Simulation summary

1. C15 CePt₂: RPBE magnetic moment 0.29 μB per atom
2. Y₃Fe₅O₁₂ garnet: r²SCAN+D3 Fe spin moment 3.83 Bohr magnetons; vs measured: ordered moment = 3.75 μB (garnet, for Fe, octahedral (a) site, polarized neutron diffraction)
3. B2 LuIr: revPBE a-axis length 3.379 Å; vs measured: a = 3.33 Å (diffraction)
4. FeTe₂O₅Br (P2₁/c): revPBE (remark: it relaxed far from the starting structure) V/N 24.1 Å3/atom; vs measured: volume = 16.67 Å³/atom (291 K, diffraction)
5. A-type La₂O₃: optB88-vdW a-axis length 3.937 Å, c-axis length 6.131 Å; vs measured: a = 3.937, c = 6.13 Å (hexagonal)
6. 3R-ZrCl2 (R3m): PBEsol enthalpy of formation -1.82 eV/atom; vs measured: ZrCl2 (phase not stated): formation enthalpy = -502 kJ/mol (298.15 K)
7. RbCuZrS₃ (Cmcm): BEEF-vdW V/N 23.5 Å3/atom
8. Pt₂Si (I4/mmm): PBE+D3 enthalpy of formation -0.73 eV/atom; vs measured: formation enthalpy = -213 kJ/mol (298 K)
9. Gd₃Ga₅O₁₂ (Ia3̄d): r2SCAN cohesion energy 5.76 eV/atom
10. cotunnite-type PbBr₂: r2SCAN V/N 31.5 Å3/atom; vs measured: volume = 30.34 Å³/atom (diffraction)
11. h-HoMnO₃: HSE06 (remark: 4f levels left out) calculated VBM–CBM gap 2.66 eV; vs measured: optical gap = 1.35 eV (powder, absorption edge)
12. zinc-blende InP (F-43m), on the r2SCAN+rVV10 structure: G0W0 from r²SCAN calculated smallest valence-to-conduction band separation at the same k-point 1.45 eV; vs measured: band gap = 1.3 eV (p-type)